{"formula": "orthorhombic Sc2ZrN", "sg": "Immm", "xc": "PET-OMAD-S (machine-learned potential)", "atomic volume [A^3/atom]": 17.6}
{"formula": "orthorhombic ordered Ge0.5Si0.5O2", "sg": "Cmmm", "case": "(001) biaxial strain, ε = +2%", "xc": "r2SCAN meta-GGA", "remark": "without LO-TO splitting", "highest Γ-point phonon frequency [cm⁻¹]": 868}
{"formula": "half-Heusler LuNiBi", "xc": "DFT (PBEsol)", "mass density [g/cc]": 11.70, "average nearest-neighbor distance ⟨dNN⟩ [angstrom]": 2.733, "lattice parameter a [angstrom]": 6.311, "average distance from the Lu site to its 4 nearest neighbors [angstrom]": 2.733, "measured": "a = 6.335 Å (polycrystal, powder X-ray diffraction)"}
{"formula": "monoclinic MgZnCdSeTe2", "sg": "C2", "xc": "DFT (PBEsol)", "B0 [GPa]": 45}
{"formula": "orthorhombic Nb5Mo", "sg": "Cmmm", "case": "uniaxial strain ∥ [010]: -2.4%", "xc": "DFT (PBEsol)", "atomic volume [A^3/atom]": 17.0}
{"formula": "AuIn2", "sg": "Fm-3m", "case": "+1.5% uniaxial strain along [110], other dimensions held", "xc": "PBEsol+SOC", "N(E) within ~0.2 eV of EF [states/eV per atom]": 0.353, "avg. Fermi velocity vF [10⁵ m/s]": 11.07}
{"formula": "tetragonal Zn2SnSiAs4", "sg": "I-42m", "case": "pressurized to 1 GPa", "xc": "MACE-MPA-0 (machine-learned potential)", "remark": "without LO-TO splitting", "highest Γ-point phonon frequency [cm⁻¹]": 375}
{"formula": "rhombohedral CsSr2O6I", "sg": "R-3", "xc": "r2SCAN meta-GGA", "calculated VBM–CBM gap [eV]": 3.32}
{"formula": "monoclinic Na2SnCl5F", "sg": "Cm", "xc": "SevenNet-0 (machine-learned potential)", "atomic volume [A^3/atom]": 25.0}
{"formula": "8H-ZnS", "sg": "P63mc", "case": "(11-20) biaxial strain, ε = +1.6%", "xc": "HSE06 hybrid DFT", "calculated VBM–CBM gap [eV]": 3.21, "measured": "unstrained ZnS (8H, P63mc): band gap = 3.83 eV"}
{"formula": "tetragonal Ag2CdSe4", "sg": "I41/a", "xc": "r2SCAN meta-GGA", "lattice parameter a [angstrom]": 7.100, "lattice parameter c [angstrom]": 12.86, "mass density [g/cc]": 6.601, "average nearest-neighbor distance ⟨dNN⟩ [angstrom]": 2.553}
{"formula": "Ga3BN4", "sg": "P-43m", "xc": "r²SCAN+D3(BJ)", "E_f [eV/atom]": -0.62}